RbHSeO4 (P1): theory against experiment

Volume. Calculations give 16.07 Å³/atom with DFT (r2SCAN). Measurements give 16.14 Å³/atom (diffraction).

Density. Calculations give 3.39 g/cm³ with DFT (r2SCAN). Experiment gives 3.38 g/cm³ (III, triclinic, 298 K, X-ray).